C10H11BrO2 (P21): theory against experiment

Volume
- calculated, r2SCAN+rVV10: 9.41 Å³/atom
- expt.: 10.04 Å³/atom (100 K, diffraction)
- expt.: 9.82 Å³/atom (100 K, diffraction)